First-principles data

Cs2Ag2TiS4 (P42/mcm) by DD-r2SCANH with spin-orbit coupling -> theoretical energy gap 3.10 eV; vs experiment: band gap 2.44 eV (optical absorption)